First-principles data

Compound; Space group; System; Functional; Remark; Result; experiment
trigonal SnSi2; #164; -; PBEsol; -; formation energy 0.2 eV per atom; -
rhombohedral LaLuAl2O6; #155; -; revTPSS; -; hole effective mass mh* harmonically averaged over directions 0.887 m₀; -
trigonal IrPt3Al6; #156; -; PBE; -; near-Fermi-level density of states (DOS, window half-width ≈ 0.2 eV) 0.256 states/eV per atom; -
trigonal Cs2AgGaCl6; #164; -; HSE06@PBE; -; theoretical smallest direct gap 3.836 eV; -
rhombohedral InBAsSb; #160; at 3 gigapascals; PBE; -; cell volume per atom 21 Å^3/atom; -
tetragonal hafnium titanate; #119; +1.2% (001) biaxial strain; PBEsol; -; "wavenumber of the lowest-lying optical phonon at the Brillouin zone centre (negative if imaginary) -154.9 cm-1; average electronic part of the relative permittivity 5.447; static refractive index n(0) averaged over directions 2.334; double refraction (ne − no) -0.141"; HfTiO4 (orthorhombic, Pbcn): refractive index = 2.08 (film, at 550 nm, as deposited, XPS Hf:Ti 0.48:0.52)
trigonal Cd2Zn2S3Se; #156; uniaxially strained by +0.5% along [0001]; MACE-MPA-0 (machine-learned potential); -; cell volume per atom 24 Å^3/atom; -
triclinic ZrGeSi2O8; #1; -; AM05; doubtful: it includes the strain energy of another functional's geometry; energy difference ΔE with respect to the C2 arrangement having 100% dissimilar-atom pairs -1.287 meV atom⁻¹; -
wurtzite InP; P63mc; -; GW (G0W0 from PBE); -; theoretical energy gap 1.0 eV; InP (P63mc): band gap = 1.42 eV (nanostructure, 300 K, photoluminescence)
tetragonal Hf2SnSiO8; #119; -1.5% (110) biaxial strain; r2SCAN; -; out-of-plane strain ε⊥ for the (110) orientation 1.837 %; -
hexagonal GdCo5; #191; -; LDA; -; "near-Fermi-level density of states (DOS, window half-width ≈ 0.2 eV) 1.631 states/eV per atom; DOS spin polarization near EF -78.68 %; maximum site-projected spin moment 6.797 μ_B"; -
rhombohedral Y3ScO6; #146; -; PET-OMAD-S (machine-learned potential); -; cell volume per atom 14 Å^3/atom; -